Calculated properties

We ran DFT-PBEsol on wurtzite BP (+3% uniaxial deformation along [0001]) and found that its theoretical smallest direct gap is 2.534 eV. As measured, BP (F-43m) has a smallest direct gap of 4.25 eV (film, photo- and electroreflectance). We ran DFT-PBEsol on BeS2Zn in P3m1, No. 156 (remark: without LO-TO splitting) and found that its top zone-centre optical mode is 567 1/cm.